DFT results

Compound & Space group & System & Theory & Remark & e-ph resistivity at 300 K (I ∥ ab) [micro-ohm cm] & c-axis resistivity due to electron-phonon scattering at 300 K [micro-ohm cm] & Electron-phonon coupling constant λ & Electronic mean free path at T = 300 K [nm] & expt. \\
\hline
Ta2CoAl3 & R-3m, rhombohedral & at 5 GPa & r²SCAN & - & 39.78 & 30.23 & 0.369 & 4.106 & - \\
LaTaNi2Ge2 & P-3m1, trigonal & - & r²SCAN & - & 57.05 & 120.8 & 0.617 & 2.500 & - \\
IrPt3 & P4/mmm, tetragonal & - & r²SCAN & - & 12.01 & 15.72 & 0.605 & 4.415 & - \\
YTa3Al8 & R3m, rhombohedral & on the lattice of YZr3Al8 & r²SCAN & - & 101.3 & 115.6 & 1.191 & 2.981 & - \\
Ir2NiSi6 & P-3m1, trigonal & on the lattice of Co2NiSi6 & r²SCAN & - & 12.00 & 25.94 & 0.466 & 10.37 & - \\
WPt3 & P4/mmm, tetragonal & - & r²SCAN & - & 7.642 & 20.21 & 0.425 & 8.336 & - \\
Zr2ZnAl3 & P6_3/mmc, hexagonal & - & r²SCAN & - & 33.60 & 21.97 & 0.172 & 8.804 & - \\
SrSnP & P4/nmm & - & PBEsol & - & 26.17 & 128.4 & 0.481 & 7.461 & electron–phonon coupling constant 0.55 (tetragonal CaGaN type, single crystal, by McMillan's formula, heat capacity with inverted McMillan formula) \\
ZrWGe & P-62m, hexagonal & on the lattice of TiWGe & PBEsol & - & 183.3 & 40.63 & 0.902 & 1.686 & - \\
SrAuNiZn & R3m, rhombohedral & - & r²SCAN & doubtful & 51.65 & 323.0 & 1.417 & 2.042 & - \\
Au2AgZn4 & R-3m, rhombohedral & on the lattice of Au2CuZn4 & r²SCAN & - & 6.552 & 11.61 & 0.379 & 15.55 & - \\
AuPd & P3m1, trigonal & - & r²SCAN & - & 8.346 & 9.754 & 0.209 & 15.34 & AuPd (alloy, Fm-3m): resistivity 23.53 μΩ cm (293 K, recommended value from a critical evaluation of measurements) \\
TaNb2N3 & P6_3/mmc, hexagonal & - & PBEsol & - & 17.22 & 18.79 & 0.180 & 14.99 & - \\
MgAl5 & P-6m2, hexagonal & - & r²SCAN & - & 4.526 & 4.393 & 0.419 & 17.64 & - \\
YLiAu4 & R3m, rhombohedral & - & r²SCAN & - & 69.76 & 150.5 & 0.971 & 2.547 & - \\
TaIr5Al4 & P4/mmm & - & r²SCAN & - & 4.736 & 5.304 & 0.309 & 50.10 & - \\